Calculated properties

| compound | space group | case | experiment | theory | remark | result |
|---|---|---|---|---|---|---|
| FeCoNi2B4 | Pmm2 | +1.5% shear strain between [100] and [010] | - | PET-OMat-S (machine-learned potential) | - | energy relative to the unstrained cell 0.812 meV/atom; shear stress 2.249 GPa |
| Zr<sub>2</sub>HfCN<sub>2</sub> | I4/mmm, No. 139 | - | - | MACE-MPA-0 (machine-learned potential) | - | bulk modulus 266 GPa |
| BiSbSTe2 | R3m | - | - | MACE-MPA-0+D3(BJ) (machine-learned potential) | - | bulk modulus 34 GPa |
| dithallium oxide | - | isolated sheet, under an in-plane biaxial strain of +3% | - | r2SCAN meta-GGA | - | calculated band gap 1.40 eV |
| BaSrZrTiO<sub>6</sub> | P4<sub>2</sub>/mmc, No. 131 | - | - | r2SCAN meta-GGA | doubtful | hole mass (harmonic mean over directions) 1.246 m_e |
| hafnium(IV) oxide | P4<sub>2</sub>/nmc, No. 137 | - | HfO2 (monoclinic, P21/c): smallest direct gap = 5.61 eV (powder, 300 K, diffuse reflectance) | GW (G0W0 from PBE) | - | calculated smallest direct gap 6.290 eV |
| Y<sub>3</sub>C<sub>2</sub>I | P-3m1, No. 164 | - | - | PW91 | - | calculated band gap 0.35 eV |
| stannite-type AZTS | - | shear strain of +5.4% between the [110] and [001] directions | - | DFT (PBEsol) | - | energy relative to the unstrained cell 4.602 meV/atom; shear stress 1.210 GPa |